DFT results

Within r2SCAN+rVV10, Ca4Al2(CO3)(OH)12·5H2O (space group P1) is found to have a calculated bandgap energy of 5.17 eV. LaTaO4 (space group I4_1/amd) was studied in r2SCAN, where its cell volume per atom equals 16.6 Å^3/atom. When LaTaO4 (Cmc21) is measured, the volume is 13.70 Å³/atom (diffraction).